compound; symmetry; case; experimental value; functional; result
orthorhombic Ta2Si3Te; Cmcm, orthorhombic; -; -; r²SCAN+rVV10; magnetization M 0.00 Bohr magnetons per atom
tetragonal ordered ZnTe0.2Se0.8; I-4m2, tetragonal; -; -; DFT-r2SCAN; ΔEf -0.78 eV atom⁻¹
rhombohedral Bi2CdTe4; R-3m, rhombohedral; -; -; r²SCAN+rVV10; "wavenumber of the softest optical phonon 28 cm⁻¹; top of the phonon spectrum at Γ with the LO–TO correction applied 146 cm⁻¹"
β-cadmium diphosphide; -; -; volume = 23.04 Å³/atom (diffraction); DFT-r2SCAN; volume per atom 23.4 Å³/atom
demicheleite-(Br) (bismuth sulfide bromide); Pnma, orthorhombic; -; -; r²SCAN+rVV10; "frequency of the softest optical mode at the Brillouin-zone center 28 cm⁻¹; top of the phonon spectrum at Γ with the LO–TO correction applied 304 cm⁻¹; mean infrared-active phonon frequency 58 cm⁻¹"
CeAc2O4F2; P-3m1; -; -; DFT-HSE06; calculated minimum vertical gap between the valence and conduction bands 3.56 eV
monoclinic monobasic lead sulfate; C2/m, monoclinic; -; -; DFT-r2SCAN; calculated E_gap 3.61 eV
hexagonal YCuSi; P63/mmc, hexagonal; -; -; DFT-r2SCAN; magnetization M 0.00 Bohr magnetons per atom
CuBe2AlB2; P-4m2; -; -; phonons alone in r²SCAN, at 300 K; electron MFP at 300 K from r²SCAN 12.6 nm
triclinic SrPb(TeO3)2; P1, triclinic; -; -; DFT-r2SCAN; ΔEf -1.63 eV atom⁻¹
tetragonal ThRu2P2; I4/mmm, tetragonal; -; -; anisotropic Eliashberg theory in PBEsol; Tc (aniso. Eliashberg) 0.6 K
monoclinic CaCuBO3; P21/m, monoclinic; -; -; r²SCAN+rVV10; ΔEf -2.45 eV atom⁻¹
D022-TiGa3; -; -; -; r²SCAN+rVV10; ΔEf -0.42 eV atom⁻¹
orthorhombic LiCa3NbN4; Pnna, orthorhombic; -; -; r²SCANh; "calculated minimum vertical gap between the valence and conduction bands 3.47 eV; calculated density 3.54 g/cm³"
CdPoF6; R-3; -; -; DFT-r2SCAN; volume per atom 16.9 Å³/atom
tetragonal ordered CdGe0.5Si0.5As2; I-4, tetragonal; temperature: 300, grain: 50; -; Boltzmann equation in PET-MAD (on a structure that the potential relaxed and DFT didn't); "mean lattice thermal conductivity κL at 300 K (BTE, machine learning potential) 7.90 W/mK; MLIP-BTE lattice thermal conductivity κL in the best-conducting direction at 300 K 7.90 W/mK; LTC in the most thermally resistive direction at 300 K from the phonon Boltzmann equation with MLIP force constants 7.80 W/mK; highest-to-lowest directional ratio of lattice thermal conductivity κl at 300 K obtained by solving the BTE with a machine learning potential (MLP) 1.02; average isotopically pure lattice thermal conductivity at 300 K (BTE, machine-learning potential) 8.00 W/mK; mean ratio of phonon linewidth to phonon frequency at 300 K from the Boltzmann equation with MLIP force constants 1.0 %"